Crystal & Symmetry & System & Method & Remark & Result & measured \\
\hline
BaRu3C & Pm-3m & (111) surface & r²SCAN & perhaps lowered by a distortion & γ$_{surf}$ 0.51 J/m^2 & - \\
strained InSb with ε = +0.4% & - & - & PBEsol & - & ΔE vs. binaries 0.0 meV/atom & - \\
tetragonal LiAgO$_{2}$ & I4$_{1}$22 & - & r2SCAN+rVV10 & - & magnetization M 0.00 Bohr magnetons per atom & - \\
tetragonal AgMg$_{2}$InTe$_{4}$ & I$\bar{4}$ & - & r²SCAN & - & formation energy per atom -0.71 eV/atom & - \\
rhombohedral Ba$_{2}$SeS & R$\bar{3}$m & - & the study of doping limits (r2SCAN, against HSE06's band edges) & - & p-type doping limit relative to the valence band maximum -0.15 eV; n-type Fermi-level limit below E$_{C}$ -1.50 eV & - \\
NbN on 1.4 nm HfO2 and 0.8 nm SiO2, oxygen plane with 1 C and 2 N, contact plane with 4 Hf, second plane with 4 C & - & - & PBEsol & - & W$_{sep}$ 8.24 J/m^2 & - \\
20 µm, 4×10¹⁵ cm⁻³ doped 3C-BN drift region & - & - & PBE bands corrected to HSE06 with PBE electron-phonon scattering, in an energy-diffusion equation & - & E(α$_{n}$ = 10⁴ cm⁻¹) 7.37 MV/cm & - \\
Si: the Si(001) surface with 1 Al and 3 H added, structure 2608ea & - & - & PBEsol & - & ΔE vs. initial structure 0.63 eV & - \\
trigonal TaRhTe$_{2}$ & P3m1 & - & r²SCAN & - & calculated band-gap energy 0.53 eV & - \\
hexagonal KAu$_{5}$ & P6/mmm & - & r²SCAN & - & volume 21.4 Å^3/atom & volume 20.75 Å³/atom (diffraction) \\
Pb2ZnSi2O7 & P-421m & - & r2SCAN, averaged at 300 K & - & avg. m$_{h}$* 4.16 m₀ & - \\
Na2BaMg(PO4)2 & P-3m1 & - & r²SCAN & - & ρ$_{calc}$ 3.87 g/cm3; E$_{hull}$ (compound itself excluded from the hull) 5 meV/atom; cohesive energy per atom 5.33 eV/atom & - \\
C: diamond with 1 C and 3 H added, in charge state +1, structure d39f00 & - & - & PBEsol & - & ΔE vs. initial structure -1.00 eV & - \\
orthorhombic RhOF & Pna2$_{1}$ & - & r²SCAN & - & ρ$_{calc}$ 6.90 g/cm3; cohesive energy per atom 4.21 eV/atom; total DOS at the Fermi energy 0.091 per eV per atom & - \\
tetragonal TmCuAs$_{2}$ & I4/mmm & - & r²SCAN & 4f moments left out & magnetization M 0.00 Bohr magnetons per atom & - \\
hexagonal WO$_{2}$ & P6$_{3}$/mmc & - & r²SCAN & - & magnetization M 0.00 Bohr magnetons per atom & - \\
tetragonal Mg$_{3}$Ir$_{8}$Tl$_{4}$Sn$_{3}$ & P4/mmm & - & r²SCAN & - & volume 17.7 Å^3/atom & - \\
orthorhombic ZrAu$_{3}$ & Pmmn & - & r²SCAN & - & volume 18.3 Å^3/atom & - \\
monoclinic AcPt$_{2}$Si$_{2}$ & C2/m & (201) facet & r²SCAN & - & γ$_{surf}$ 1.19 J/m^2 & - \\
GaN with 10^15.2 magnesium dopant atoms per cubic centimetre, synthesized at 800 °C with the anion share set to 1 & - & - & r2SCAN & - & Fermi level position at 300 K 0.287 eV; acceptor binding energy 0.218 eV & - \\
UPt2Si2 & P4/nmm & - & r²SCAN & - & magnetization M 0.00 Bohr magnetons per atom & - \\
orthorhombic La$_{2}$Pr$_{2}$O$_{4}$Se$_{3}$ & Amm2 & - & HSE06 & 4f levels left out & calculated band-gap energy 2.38 eV & - \\
B2 TiOs & - & - & r²SCAN & - & magnetization M 0.00 Bohr magnetons per atom & - \\
hexagonal W$_{2}$CO$_{2}$ & P$\bar{6}$m2 & - & r²SCAN & - & formation energy per atom -1.29 eV/atom & - \\